NiIrMnV (Pmmm), uniaxially strained by +2% along [100] / PBEsol+SOC (remark: doubtful) / net spin moment: 0.47 μB/atom
NiPt (R3̄m), -1% isotropic strain within the (112̄0) plane / GGA-PBEsol / net spin moment: 0.48 μB/atom; vs experiment: unstrained Ni0.5Pt0.5 (alloy, Fm-3m): saturation moment per atom = 0.22 μB (average moment per atom)
Ni₂Co₂PdPt (Imm2) / WC / net spin moment: 0.92 μB/atom
Sn₂Ni₅Ru (I4/mmm) / MS0 / net spin moment: 0.30 μB/atom
Bi₂Mn (Pnnm) / HSE06 hybrid DFT (remark: not the ground state; doubtful: it relaxed to a cell whose proportions differ from the given one's by over 8%) / net spin moment: 1.53 μB/atom
UCu₃O₄ (I4/mmm) / TASK / net spin moment: 0.13 μB/atom
CuRb₂Br₃Cl (Amm2) / r2SCAN meta-GGA (remark: not the ground state) / net spin moment: 0.14 μB/atom
L12 Pd₃Cr (Pm3̄m), [110], [001] shear strain component = +6.75% / r2SCAN+SOC (remark: not the ground state) / net spin moment: 0.81 μB/atom
Ag2CdVTe4 (I-42m), -0.5% uniaxial strain along [001] / N12 / net spin moment: 0.12 μB/atom
Fe8Co2SnSi (I4/mmm) / HSEsol / net spin moment: 2.19 μB/atom
VWSe₂Te₂ (P3m1) / GGA-PBEsol / net spin moment: 0.14 μB/atom
W2MnSe4Te2 (P3m1) / PBEsol+SOC (remark: not the ground state) / net spin moment: 0.23 μB/atom
Ni₂LiIO₆ (R3) / r2SCAN meta-GGA / net spin moment: 0.00 μB/atom
CoNi3 (P4/mmm) / GGA-PBEsol / net spin moment: 0.88 μB/atom; vs experiment: Co0.25Ni0.75 (alloy, fcc, Fm-3m): saturation moment per atom = 0.876 μB (298 K)
ordered MnAl₁.₅In₀.₅ (Fmmm) / GGA-PBEsol / net spin moment: 0.42 μB/atom
TiYSe (P4/nmm) / TM / net spin moment: 0.22 μB/atom